- HfTi3AlN3 in P-6m2, +1% strain applied along the [11-20] axis: PBEsol lattice parameter a 3.033 Å, cell parameter along the c axis 23.48 Å, density 6.905 g/cm3, nearest-neighbor distance averaged over all atoms 2.194 Å, smallest first-neighbour distance of hafnium 2.188 Å, largest Hf–ligand distance in the first coordination shell 2.217 Å
- Mg3Zn4O7 in Cm, Cm chemical order, 52% hetero-pairs: r2SCAN total energy with respect to the Cm configuration with 48% unlike-atom pairs -0.375 meV per atom
- EuGa3Al in I4mm, +1.6% strain applied along the [001] axis: PBE net spin moment 1.37 μB per atom
- fluorite CaF2: PBE effective mass of electrons 0.55 mₑ
- KLaHf2O6 in Fm-3m, on the lattice of KLaTi2O6: HSEsol theoretical E_g (direct) 4.879 eV
- HfTaFe4 in P6_3mc: PET-OMat-S (machine-learned potential) G_H 65.12 GPa, VRH-averaged elastic modulus E 163.1 GPa, c11 189.6 GPa, c12 52.85 GPa, c13 69.41 GPa, c33 233.4 GPa
- RuPdNi2Ge4 in Pm: SevenNet-0 (machine-learned potential) formation energy from the elements -0.35 eV atom⁻¹
- CsCl-type RuSi in Pm-3m: MACE-MPA-0 (machine-learned potential) (remark: without LO-TO splitting) highest phonon wavenumber at q = 0 (without LO–TO splitting) 244 cm-1
- NiAlF5 in C2/m, +0.8% biaxial strain in the (001) plane: PBEsol net spin moment 0.00 μB per atom
- SnGeSi in Pmm2, +1.5% strain along [001], no Poisson relaxation: r2SCAN nearest-neighbor distance averaged over all atoms 2.524 Å, smallest first-neighbour distance of silicon 2.437 Å, largest Si–ligand distance in the first coordination shell 2.600 Å
- Lu2O3 in P6/mmm: PBEsol lowest zone-center optical phonon frequency (negative if imaginary) 102.3 cm-1, ⟨ε_∞⟩ 3.431, n_∞ (orientational average) 1.852, refractive index difference n_e − n_o 0.285; vs observed: Lu2O3 (C, Ia-3): refractive index = 1.927 (at 589 nm); Lu2O3 (Ia-3): electronic permittivity = 4
- Ga2CS in P3m1: LDA density 4.941 g/cm3, nearest-neighbor distance averaged over all atoms 2.046 Å, lattice parameter a 3.435 Å, cell parameter along the c axis 6.036 Å, d_avg (Ga site to first-shell neighbours) 1.993 Å
- Ga-II in I-43d: PET-OMat-S (machine-learned potential) volume per atom 19.0 A^3/atom; vs observed: Ga (Cmcm): volume = 18.68 Å³/atom (257 K, diffraction)
- Ga5PSb4 in P4/mmm, at 1.5 GPa: r2SCAN (remark: doubtful) near-Fermi-level density of states (DOS, window half-width ≈ 0.2 eV) 0.435 states/eV per atom
- Mg2ZnO3 in C2/m, -2% biaxial strain in the (001) plane: PET-MAD-S 1.6+D3(BJ) (machine-learned potential) total energy per atom referenced to zero strain 8.824 meV per atom, average in-plane stress (σ_xx + σ_yy)/2 (tensile > 0) -7.849 GPa
- Cd4Te3Se in P-43m, -0.5% biaxial strain in the (111) plane: PBE total energy per atom referenced to zero strain 0.499 meV per atom, average in-plane stress (σ_xx + σ_yy)/2 (tensile > 0) -0.344 GPa